Task: estimate the r²SCAN+rVV10 result for wurtzite BN.
Answer: m_e* 0.40 mₑ

Q: What does PBEsol give for YScIn2N4 [P4mm]?
A: The formation energy is -0.9 eV atom⁻¹.

Task: estimate the PBEsol result for β-SiC ([110] axis strained uniaxially by +1%) (remark: without LO-TO splitting).
Answer: highest-frequency Γ mode without LO–TO splitting 788 cm⁻¹
Experimentally, unstrained SiC (3C (zinc blende), F-43m) has a highest zone-centre phonon of 797.5 cm⁻¹ (292 K, FTIR reflectance).

Q: What does LDA give for Li5Cd2 [R-3m]?
A: The formation energy is -0.2 eV atom⁻¹.